ZnGa2GeN4 (I-42m) | HSE | calculated minimum direct band gap: 2.99 eV | calculated E_g^SOC: 2.99 eV; vs experimental value: ZnGa2GeN4 (alloy, P63mc): band gap 3.02 eV
Mg2Sn2AsP3 (C2) | HSE | calculated minimum direct band gap: 1.92 eV | calculated E_g^SOC: 1.89 eV
CsLu3Cu2Te6 (C2/m) | HSE | calculated minimum direct band gap: 1.37 eV | calculated E_g^SOC: 0.85 eV
CsDyS2 (R-3m) | HSE (remark: 4f levels left out) | calculated minimum direct band gap: 3.61 eV | calculated E_g^SOC: 2.93 eV
KAg2NbSe4 (Ama2) | HSE | calculated minimum direct band gap: 2.16 eV
delafossite CuAlO2 (R-3m) | B3LYP | calculated minimum direct band gap: 4.51 eV | crystallographic density D_x: 4.98 g/cm³ | decomposition energy (negative if stable): -22 meV per atom; vs experimental value: density 5.104 g/cm³ (rhombohedral, X-ray)
Ca2Bi2O5 (P21/m) | HSEsol | calculated minimum direct band gap: 3.12 eV | calculated E_g^SOC: 2.95 eV | crystallographic density D_x: 6.44 g/cm³ | decomposition energy (negative if stable): 38 meV per atom; vs experimental value: Ca2Bi2O5 (P-1): density 6.468 g/cm³ (from XRD lattice parameters)
xenotime-type LuAsO4 | HSE | calculated minimum direct band gap: 5.98 eV | calculated E_g^SOC: 5.98 eV
LiSrN (Pnma) | HSE | calculated minimum direct band gap: 1.66 eV | calculated E_g^SOC: 1.63 eV
Cs2Se3 (Cmc21) | HSE | calculated minimum direct band gap: 1.73 eV | calculated E_g^SOC: 1.63 eV
Cs2MgCl4 (I4/mmm), no spin | r²SCAN | calculated minimum direct band gap: 5.80 eV
Ba2Cu2Cd2S5 (C2/m) | HSE | calculated minimum direct band gap: 2.27 eV; vs experimental value: band gap 2.21 eV (UV-vis diffuse reflectance)
BeCdSn2As4 (I-4) | HSE | calculated minimum direct band gap: 0.79 eV | calculated E_g^SOC: 0.67 eV
ScSiSe3 (P-31m) | HSE | calculated minimum direct band gap: 2.03 eV | calculated E_g^SOC: 2.02 eV
In3AlP4 (I-42m) | HSE | calculated minimum direct band gap: 2.05 eV | calculated E_g^SOC: 2.01 eV; vs experimental value: In3AlP4 (alloy, P63mc): band gap 2.05 eV (nanostructure, 300 K, cathodoluminescence)
Tl4OTe (P21/m) | HSE | calculated minimum direct band gap: 0.44 eV
NaCu3O2 (Ibam) | r2SCANh | calculated minimum direct band gap: 1.99 eV | crystallographic density D_x: 5.35 g/cm³ | decomposition energy (negative if stable): 56 meV per atom
NaLaSe2 (R-3m) | HSE | calculated minimum direct band gap: 3.45 eV | calculated E_g^SOC: 2.77 eV
Hg2BeTe3 (Cmc21) | r²SCAN | calculated minimum direct band gap: 0.77 eV
Ag2InGaO4 (P-3m1) | HSE | calculated minimum direct band gap: 2.78 eV | calculated E_g^SOC: 1.76 eV
SrReN3 (C2/c) | HSE | calculated minimum direct band gap: 3.08 eV | calculated E_g^SOC: 2.96 eV
Mg3WO6 (R-3) | HSE | calculated minimum direct band gap: 4.91 eV
Cd2Sb2O7 (Imma) | HSE | calculated minimum direct band gap: 2.53 eV | calculated E_g^SOC: 2.53 eV
CaMg2As2 (P-3m1) | HSE06+D3 | calculated minimum direct band gap: 2.69 eV | calculated E_g^SOC: 1.75 eV | crystallographic density D_x: 3.59 g/cm³ | decomposition energy (negative if stable): -115 meV per atom; vs experimental value: density 3.4 g/cm³ (Al2CaSi2 type, X-ray density)